Computed values

Q: What does rVV10 give for a two-dimensional (2D) nanosheet of S$_{2}$Se$_{2}$SnW (space group Cm) (1 layer)?
A: The formation energy is -0.19 eV/atom.

Q: What does HSE06 give for scandium zinc aluminum silicide (Sc$_{3}$ZnAl$_{3}$Si$_{2}$) (space group P$\bar{6}$2m) (remark: doubtful: it includes the strain energy of another functional's geometry)?
A: The formation energy is -0.60 eV/atom.

Q: What does optPBE-vdW give for ordered In$_{0.6}$Ga$_{0.4}$Sb (space group I$\bar{4}$m2) (remark: doubtful: it includes the strain energy of another functional's geometry)?
A: The formation energy is -0.10 eV/atom.

Task: estimate the r2SCAN result for titanium chromium silicide (Ti$_{5}$CrSi$_{2}$) (space group P$\bar{4}$m2).
Answer: formation energy -0.36 eV/atom

Task: estimate the PET-OMat-S (machine-learned potential) result for the Ta-Co-Al compound TaCo$_{4}$Al$_{5}$ (space group P4/mmm).
Answer: formation energy -0.53 eV/atom

Measurements on Ti5Si4 (P41212) find a formation enthalpy of -707 kJ/mol (direct reaction calorimetry).
Q: What does PBEsol give for titanium silicide (Ti$_{5}$Si$_{4}$) (space group P4$_{1}$2$_{1}$2)?
A: The formation energy is -0.87 eV/atom.

Task: estimate the TM result for AgO$_{6}$SbSr$_{2}$ (space group I4/m).
Answer: formation energy -1.89 eV/atom

Task: estimate the WC result for Tl2ZrCl4Br2 (space group C2/m) (remark: doubtful: it includes the strain energy of another functional's geometry).
Answer: formation energy -1.43 eV/atom

Task: estimate the r²SCAN+rVV10 result for SnGe7Se8 (space group Cm).
Answer: formation energy -0.24 eV/atom

Q: What does PBEsol give for Ag$_{2}$AlBSe$_{4}$ (space group I$\bar{4}$)?
A: The formation energy is -0.31 eV/atom.

Q: What does rev-vdW-DF2 give for Ac$_{2}$BrGe$_{2}$IMg$_{2}$ (space group P2/m)?
A: The formation energy is -1.12 eV/atom.

Experiment gives Nb5Ga3 (I4/mcm) a formation enthalpy of -0.275 eV per atom (give or take 0.018, by direct synthesis calorimetry).
Q: What does PET-OMAD-S (machine-learned potential) give for Nb5Ga3 (space group I4/mcm)?
A: The formation energy is -0.36 eV/atom.

Task: estimate the SevenNet-0 (machine-learned potential) result for the Y-Zn-Ga compound YZn$_{2}$Ga$_{2}$ (space group I4/mmm).
Answer: formation energy -0.43 eV/atom

Task: estimate the PBEsol result for Ba3Sc4O9 (space group R-3m).
Answer: formation energy -3.33 eV/atom

Task: estimate the MACE-MPA-0 (machine-learned potential) result for CSi3 (space group Pmmn) (remark: doubtful: it relaxed to a cell whose proportions differ from the given one's by over 8%).
Answer: formation energy 0.15 eV/atom

Task: estimate the r2SCAN result for hafnium tantalum germanide (HfTa$_{2}$Ge$_{2}$) (space group P4/mbm).
Answer: formation energy -0.47 eV/atom

Experiment gives Mg3N2 (Ia-3) a formation enthalpy of -461.2 kJ/mol (298 K).
Q: What does HSE06 give for cubic Mg$_{3}$N$_{2}$?
A: The formation energy is -0.78 eV/atom.

Q: What does WC give for the Sc-Zr-Ag compound Sc$_{6}$Zr$_{2}$Ag (space group P$\bar{6}$2m) (remark: doubtful: it includes the strain energy of another functional's geometry)?
A: The formation energy is -0.07 eV/atom.

Task: estimate the r2SCAN result for Ir$_{3}$S$_{2}$Te$_{4}$ (space group C2/m).
Answer: formation energy -0.37 eV/atom

Q: What does OFR2 give for antiperovskite OSnSr$_{3}$?
A: The formation energy is -1.61 eV/atom.

Q: What does rVV10 give for NbPtS$_{2}$Se$_{2}$ (space group Pm)?
A: The formation energy is -0.60 eV/atom.

Task: estimate the LDA result for ordered Sr$_{0.375}$Ca$_{0.625}$ (space group Cmmm) (remark: doubtful: it includes the strain energy of another functional's geometry).
Answer: formation energy 0.05 eV/atom

Q: What does PET-MAD-S 1.6 (machine-learned potential) give for Hg₆SSeTe₄ (space group Cm)?
A: The formation energy is -0.21 eV/atom.

Task: estimate the N12 result for iridium nitride (IrN$_{2}$) (space group P2$_{1}$/c).
Answer: formation energy 0.50 eV/atom